Task: estimate the r2SCAN+rVV10 result for Tl2IBr [Amm2].
Answer: electron effective mass 0.33 electron masses

Task: estimate the r2SCAN+rVV10 result for MgNb2O6 (magnesium metaniobate) [R3].
Answer: formation energy -3.0 eV per atom
In experiments on MgNb2O6 (Pbcn), the formation enthalpy is -2576 kJ/mol (powder, DSC heat of reaction of MgO with Nb2O5).

Task: estimate the GGA-PBEsol result for PbPd6Y [Fm-3m].
Answer: phonon-limited resistivity at 300 K along the best direction 13.19 μΩ cm, ratio of the highest to the lowest resistivity by direction 1.00, phonon-limited resistivity at 77 K by Ziman's formula 2.44 μΩ cm, rise of the phonon-limited resistivity with temperature at 300 K 0.35 % per K, Drude lifetime of the electrons at 300 K 41.8 fs and plasma energy in PBEsol 2.98 eV

Task: estimate the r2SCAN+rVV10 result for CuSe2 (copper diselenide) [Pnnm].
Answer: share of sunlight that a flat surface absorbs 52 %, plasmonic quality −ε1/ε2 at 633 nm 0.00 and reflectance at 633 nm 30 %